First-principles data

Crystal; Space group; Case; Method; Remark; Result; experiment
FeTi2S4; C2/m; -; DFT-LDA; -; minimum distance between any two atoms 2.235 angstrom; -
hexagonal lutetium(III) oxide; -; -; DFT (PBEsol); -; V/N 12.5 A^3/atom; Lu2O3 (I213): volume 14.02 Å³/atom (diffraction)
HfTiGe2; Pmma; -; DFT (PBEsol); -; near-Fermi-level density of states (DOS, window half-width ≈ 0.4 eV) 0.540 states/eV per atom; -
orthorhombic TiNiSi; -; (001) facet, 13.9-Å-thick slab; PET-OMat-S (machine-learned potential); -; surface energy γ 2.40 J/m^2; -
CsI3; Pnma; S substituting for I (4-fold site), 1 in 24; DFT (r2SCAN); -; "total magnetic moment per cell 1 Bohr magnetons; highest spin magnetic moment among all atomic sites 0.281 Bohr magnetons"; -
TiCoNi2Al2; Amm2; (010) surface, 8.1 Å film; DFT (r2SCAN); -; surface energy γ 1.97 J/m^2; -
hexagonal diamond elemental tin; P63/mmc; (10-11) facet, film thickness: 8.8 Å, termination: H; DFT (PBEsol); -; conduction band minimum below the vacuum level 4.00 eV; -
rock-salt ZnO; Fm-3m; (001) surface, 10.8 Å film; DFT (PBE); -; IP 5.18 eV; ZnO (P63mc): ionisation energy 7.82 eV (photoemission threshold)
HgZn2Sn3P6; P-4m2; neutral V_{Sn} (site 2 of 2), supercell size: 24 atoms; DFT (PBE); -; highest spin magnetic moment among all atomic sites 0.000 Bohr magnetons; -
Co3Ni; P4/mmm; -; vdW-DF-cx; -; magnetic moment per atom 1.36 μB per atom; -
BaAu2PbO4; C2/m; (010) surface, 3.8 Å film; DFT (PBE); -; conduction band minimum below the vacuum level 4.88 eV; -
B2 NiMn; Pm-3m; (110) facet, 10.1-Å-thick slab; revPBE; -; magnetic moment per atom 2.20 μB per atom; -
Cd2PCl; R3m; Se_{Cl}, 1 in every 7, with +2.4% equibiaxial strain parallel to (0001) in the ordered crystal's frame; PET-OMAD-S (machine-learned potential); -; energy of substitution 0.21 eV; -
Y2Sc2AlN5; R-3m; neutral V_{N} (next to 6 Sc), supercell size: 30 atoms; DFT (PBEsol); -; "average displacement of first-nearest-neighbor atoms away from the defect site 0.107 angstrom; maximum atomic displacement in the host lattice 0.109 angstrom"; -
PdZnAl6; Pmmm; -; DFT (PBEsol); -; near-Fermi-level density of states (DOS, window half-width ≈ 0.4 eV) 0.345 states/eV per atom; -
Mo2CuNiAl8; P4/mmm; neutral Cu_{Mo} (next to 8 Al and 2 Cu), 24-site supercell, all Δμ = 0 relative to the elemental phases; DFT (r2SCAN); doubtful: it includes the strain energy of another functional's geometry; E_form 2.14 eV; -
Hf3TaSi8; C222; -; DFT (r2SCAN); -; "lattice parameter along the a axis 8.512 angstrom; unit-cell edge length b 8.788 angstrom; unit cell dimension c 4.982 angstrom"; -
ordered Zr0.75Ti1.25N; Amm2; -; DFT (PBE); doubtful: it includes the strain energy of another functional's geometry; enthalpy of formation -1.26 eV per atom; -
ordered AlAs0.25Sb0.75; Cm; (010) facet, 8.6-Å-thick slab; DFT (PBEsol); -; conduction band minimum below the vacuum level 4.27 eV; -
RuNiSi2; P4/mmm; (110) facet, 6.2-Å-thick slab; DFT (PBE); -; near-Fermi-level density of states (DOS, window half-width ≈ 0.2 eV) 0.508 states/eV per atom; -
Mo6IrPt; Pm-3; Ni_{Pt}, on 1 of 4 sublattice sites; DFT (r2SCAN); -; energy of substitution 0.52 eV; -
ilmenite-type sodium metaniobate; R-3; -; PBEsol+D3(BJ)-ATM; -; calculated E_gap 4.14 eV; NaNbO3 (Pbcm): band gap 3.78 eV (295 K, spectroscopic ellipsometry)
ScGaAl2N4; P3m1; Zn_{Al} (site 1 of 2), on 1 of 8 sublattice sites; DFT (PBEsol); -; energy of substitution 4.12 eV; -
ordered W0.5Mo0.5O3; P4mm; neutral V_{O} (next to 1 Mo), supercell size: 32 atoms; DFT (PBEsol); doubtful; "total magnetic moment per cell 0.444 Bohr magnetons; highest spin magnetic moment among all atomic sites 0.152 Bohr magnetons"; -
Hf4CN3; C2/m; -; DFT (r2SCAN); -; near-Fermi-level density of states (DOS, window half-width ≈ 0.4 eV) 0.246 states/eV per atom; -
Cr2SbTe; P-6m2; (11-20) surface, 6.0 Å film; HSEsol; doubtful: this k-mesh is coarse for a metal; workfunction 4.74 eV; -
orthorhombic MgSiN2; Pna21; neutral Si-on-Mg antisite, 32-atom cell; DFT (r2SCAN); -; "average displacement of first-nearest-neighbor atoms away from the defect site 0.091 angstrom; maximum atomic displacement in the host lattice 0.776 angstrom"; -
InGaTe5; I-4; (100) facet, 7.9-Å-thick slab; DFT (PBEsol); -; IP 5.32 eV; -
Ru2Pt; Immm; -; DFT (PBE); -; V/N 14.4 A^3/atom; -
Sc2F3Br3; R3; sheet, 2L; DFT-LDA; doubtful; conduction band minimum below the vacuum level 3.70 eV; -
Cd5Hg2ZnSe8; P1; neutral Cd vacancy (site 2 of 5), 32-atom cell; PBE+D3; -; "calculated largest spacing between adjacent energy levels near the Fermi level 0.401 eV; calculated HOMO-LUMO gap 0.000 eV"; -
rocksalt lead monoselenide; -; As_{Se}, on 1 of 16 sublattice sites; DFT (PBEsol); -; energy of substitution 1.57 eV; -